First-principles data

1. B2 NiAl (space group Pm3̄m): EAM (force field) Voigt–Reuss–Hill shear modulus 24.30 GPa, Young's modulus E in the Hill approximation 67.40 GPa, C11 104.2 GPa, C12 97.27 GPa, C44 65.40 GPa, Poisson's ratio (Voigt–Reuss–Hill average) 0.387; vs measured: shear modulus = 76 GPa, Young's modulus = 188 GPa (polycrystal, 298 K), C11 = 211.5 GPa (B2), C12 = 137 GPa, C44 = 113 GPa (β2 (CsCl type), single crystal, 298 K), Poisson's ratio = 0.31 (CsCl type (B2))
2. Sn (space group R3̄): PBE (remark: doubtful: it includes the strain energy of another functional's geometry) total energy with respect to the P63/mmc structure 65.61 meV atom⁻¹
3. Ge3Hf3N8 (space group R3): PBEsol (remark: doubtful) formation energy -0.7 eV atom⁻¹
4. Co3 Ge1 S2 Sn1 (space group R3̄m), opposite spins on successive (0001) layers: PBEsol (remark: doubtful) total magnetic moment per atom 0.0 μB/atom
5. B3 O6 Y1 (space group Ibam): r²SCAN+SOC electron effective mass 0.98 mₑ
6. W2Mo2S7Se (space group P3m1), -1% biaxial strain in the (0001) plane: PBE+D3(BJ) average volume per atom 17 Å³/atom
7. Hf1 Pt1 S4 (space group P2/m), (100) biaxial strain, ε_∥ = +3%, ε_⊥ = 0: r²SCAN+D3(BJ) energy relative to the unstrained structure 18.83 meV atom⁻¹, average in-plane normal stress (+ tensile, − compressive) 4.630 GPa
8. tetragonal PbTiO₃ (space group P4mm), +3% [001] uniaxial strain: PBEsol cell length a 3.838 angstrom, calculated density 7.792 g/cm^3, mean NN distance 1.984 angstrom, distance from oxygen to the closest atom in its first coordination shell 1.754 angstrom, maximum first-shell bond length around oxygen 1.966 angstrom, strain averaged over the two transverse directions -0.622 %; vs measured: unstrained PbTiO3 (tetragonal perovskite, P4mm): a = 3.902, c = 4.143 Å; unstrained PbTiO3 (tetragonal, P4mm): density = 7.999 g/cm³ (single crystal)